When Sr<sub>2</sub>NbSnO<sub>6</sub> (Fm-3m) is calculated with DFT (PBE), the volume is 14.7 Å³ per atom.
We ran r²SCAN+rVV10 on ZnFeC<sub>2</sub>O<sub>6</sub> (R-3) and found that its volume is 9.4 Å³ per atom.
When PbSnSe2 (P4mm) is calculated with rev-vdW-DF2, the volume is 28.0 Å³ per atom.
We ran PET-OMat-S (machine-learned potential) on TiPt<sub>2</sub>NiSi<sub>4</sub> (Pm) ((010) plane strained biaxially by -2%) and found that its volume is 14.6 Å³ per atom.
When AuGaSTe (R3m) (pressure: 0.5 GPa) is calculated with PBE+D3(BJ), the volume is 25.2 Å³ per atom.
We ran SevenNet-0 (machine-learned potential) on In<sub>3</sub>AlO<sub>6</sub> (R3) and found that its volume is 12.0 Å³ per atom.
When γ-Nb<sub>4</sub>N<sub>3</sub> (I4/mmm) ((001) plane strained biaxially by -2.4%) is calculated with DFT (PBEsol), the volume is 11.2 Å³ per atom.
We ran MACE-MPA-0+D3(BJ) (machine-learned potential) on GeHfO<sub>4</sub> (Cmmm) and found that its volume is 11.0 Å³ per atom. Measurements on GeHfO4 (I41/a) find a volume of 10.34 Å³/atom (diffraction).
We ran SevenNet-l3i5 (machine-learned potential) on YSc<sub>2</sub>GaN<sub>4</sub> (R-3m) (R-3m configuration, 40% heteroatomic pairs) and found that its volume is 12.0 Å³ per atom.
We ran r2SCAN meta-GGA on PtTl<sub>4</sub> (Im-3m) (pressure: 4 GPa) and found that its volume is 27.0 Å³ per atom.
When FeCoNi<sub>2</sub> (Pmm2) is calculated with vdW-DF, the volume is 11.6 Å³ per atom.
When SnGe<sub>7</sub> (P-43m) is calculated with DFT (PBEsol), the volume is 24.3 Å³ per atom.